DFT results

Compound	Space group	Case	observed	Theory	Remark	Result
Mg3Sc2Co2	C2/m	-1.6% axial strain in the [001] direction	-	DFT (r2SCAN)	-	lattice constant a 9.663 Å; lattice constant b 4.050 Å; lattice constant c 6.599 Å; density 3.645 g/cm³; mean distance to the nearest neighbour 2.513 Å; shortest distance from Mg to its first shell of neighbours 2.622 Å
Mn3Sn	Fm-3m	-	Mn3Sn (P63/mmc): band gap 0 eV (a metal, no gap)	WC	not the ground state; doubtful	calculated band gap 0.00 eV
SrNbPS2	P4/mmm	-	-	SevenNet-l3i5 (machine-learned potential)	-	shear modulus (Hill average) 24.84 GPa; Young's modulus (Hill average) 67.86 GPa; elastic constant C11 155.6 GPa; elastic constant C12 47.65 GPa; elastic constant C13 44.91 GPa; elastic constant C33 172.6 GPa
Pd4Ni5	I4/m	-	-	DFT (r2SCAN)	-	volume 12.9 Å³/atom
SrCr2O5	P2_1/m	constrained to the SrV2O5 lattice	-	hybrid DFT (HSE06)	doubtful	largest spin moment on one atom 1.664 μB
ordered Mg0.5Zn0.25Cd0.25O	C2/m	-	-	DFT (PBEsol)	-	formation energy -1.98 eV/atom
Pd3Co2	Cmmm	parallel spins	-	DFT (PBEsol)	-	volume 13.1 Å³/atom
ordered Ba0.5Sr0.5F	R-3m	constrained to the BaCaF2 lattice	-	hybrid DFT (HSE06)	-	calculated band gap 0.00 eV
Pd6NiBi	P4/mmm	+2% uniaxial strain along [001], other dimensions held	-	DFT (r2SCAN)	-	calculated band gap 0.00 eV
HfNiAgAl	F-43m	-	-	hybrid DFT (HSE06)	-	elastic constant C44 73.33 GPa; Poisson's ratio (Hill average) 0.381
TiTaAl	P6_3/mmc	-	-	RPA@r2SCAN	-	formation energy -0.30 eV/atom
TiCo6Ge6	P6/mmm	-2.25% strain along the [0001] axis, no transverse cell relaxation	-	PET-OMat-S (machine-learned potential)	-	energy relative to the unstrained cell 8.737 meV/atom; uniaxial stress, positive in tension -9.763 GPa
V3W2	C2/m	-	-	DFT (PBEsol)	without LO-TO splitting	highest zone-center phonon frequency 291 cm-1
RbVBr6	F-43m	-	-	hybrid DFT (HSE06)	-	calculated band gap 1.35 eV
chalcopyrite CuGaTe2	-	-	-	DFT (LDA)	-	volume 25.9 Å³/atom
ZrPt5Co2	I4/mmm	FM	-	HSE12s	-	net magnetic moment 0.70 μB/atom
cubic CaSiO3 perovskite	Pm-3m	-4.5% uniaxial strain along [001], other dimensions held	-	LDA (VWN)	-	calculated smallest direct gap 5.660 eV
Sc3Co2Ag3	P-62m	-	-	DFT (r2SCAN)	-	lattice constant a 7.038 Å; lattice constant c 3.173 Å; density 7.030 g/cm³; mean distance to the nearest neighbour 2.690 Å
Ti2Au2AlTl	P-4m2	-	-	WC	doubtful	mean electron effective mass 0.58 m_e
ZnTe	P6422	-2.4% biaxial strain in the (11-20) plane	unstrained ZnTe (F-43m): band gap 2.39 eV (2 K)	hybrid DFT (HSE06)	-	calculated band gap 1.23 eV
Ti8SiC3	R-3m	(10-10)-plane biaxial strain: +2.4%	-	OFR2	-	calculated band gap 0.00 eV
ScRuIn5	P4/mmm	-	-	PET-OMat-S (machine-learned potential)	-	volume 22.4 Å³/atom
ordered La2Y2Sn0.5Ge1.5O	Amm2	-	-	WC	-	density of states within about 0.4 eV of the Fermi level 0.777 states/eV per atom
Al3N2As	R32	-	-	r2SCAN+rVV10	doubtful	lattice constant c 27.98 Å
Mn3Co5Pt2	P3m1	-	-	PET-OMat-S (machine-learned potential)	-	formation energy 0.06 eV/atom
CaMgNiGa2	P4/mmm	under an applied pressure of 6 GPa	-	LAK	-	density of states within about 0.2 eV of the Fermi level 0.426 states/eV per atom
RuAl5	P4/mmm	-	-	hybrid DFT (HSE06)	-	calculated band gap 0.00 eV
Si2H4O2SSe	Pc	under an applied pressure of 2 GPa	-	MS-PBEl	-	calculated smallest direct gap 3.779 eV
Ru7Ag	Fmm2	-	-	PET-OMat-S (machine-learned potential)	-	bulk modulus 260 GPa
RbGdSeS	P2/m	constrained to the CsGdSeS lattice	-	DFT (r2SCAN)	-	shear modulus (Hill average) 20.67 GPa; Young's modulus (Hill average) 50.33 GPa; largest spin moment on one atom 7.013 μB; Poisson's ratio (Hill average) 0.217; longitudinal speed of sound in a polycrystal 3.513 km/s; transverse speed of sound in a polycrystal 2.111 km/s
ZnGa2Po4	Aem2	-	-	DFT (PBEsol)	-	formation energy -0.13 eV/atom
MnNi5Cu6	Immm	under an applied pressure of 3 GPa	-	DFT (PBEsol)	-	volume 10.8 Å³/atom